Simulation summary

We ran HSE06 on scheelite WCaO$_{4}$ (on the r2SCAN structure) (remark: on the structure from r²SCAN) and found that its electronic contribution to the dielectric constant is 3.45. In the lab, it shows an electronic permittivity of 3.65 (scheelite, in the basal plane).

We ran BLYP on half-Heusler ZnLiP and found that its E$_{f}$ is -0.64 eV/atom.

We ran PBE0 on orthorhombic SnGa$_{2}$GeS$_{6}$ (No. 43) and found that its theoretical VBM–CBM gap is 2.80 eV.

We ran BLYP on orthorhombic Nb$_{2}$CaO$_{6}$ (No. 60) (remark: of the electrons alone, at long wavelengths) and found that its n is 2.13 and its linear birefringence is 0.161. In experiments on it, the refractive index is 2.07 (fersmite, single crystal, least principal value).

We ran PBE+U on phenacite-type MoLi$_{2}$O$_{4}$ (remark: of the electrons alone, at long wavelengths) and found that its n is 1.68 and its linear birefringence is 0.00628.

When hexagonal Laves phase Al$_{2}$Zr is calculated with r2SCAN+rVV10, the average volume per atom is 17.5 A^3/atom.

We ran r2SCAN+rVV10, corrected for spin-orbit coupling on 2H-WSe2 (P63/mmc) and found that its theoretical VBM–CBM gap is 1.04 eV. Experiment gives it a band gap of 1.2 eV (2H).

We ran AM05 on A15 SnNb$_{3}$ and found that its stiffness matrix element C33 is 235 GPa, its stiffness matrix element C44 is 36.8 GPa and its stiffness matrix element C66 is 36.8 GPa. Experiment gives it a C44 of 39.6 GPa (A15, single crystal).

When YBCO (Ba2YCu3O7) is calculated with PBE+D3, the average volume per atom is 13.2 A^3/atom. In experiments on it, the volume is 13.24 Å³/atom (diffraction).

When Cu12Sb4S13 (I-43m) is calculated with HSEsol, the lattice parameter a is 10.249 Å. In the lab, it shows a = 10.34 Å (tetrahedrite).

We ran r2SCAN+D3 on chalcopyrite CuGaS2 (I-42d) and found that its average volume per atom is 18.3 A^3/atom. When it is measured, the volume is 18.72 Å³/atom (diffraction).

We ran PBE on zinc-blende BeS (F-43m) and found that its theoretical minimum direct band gap is 5.59 eV.